First-principles data

formula & space group & expt. & theory & result \\
\hline
α-stannous oxide & P4/nmm & smallest direct gap 2.27 eV & r²SCANh & calculated least direct gap 2.87 eV \\
half-Heusler LuPtBi & - & a = 6.578 Å (single crystal, X-ray diffraction) & r²SCAN+D4 & lattice constant a 6.602 Å \\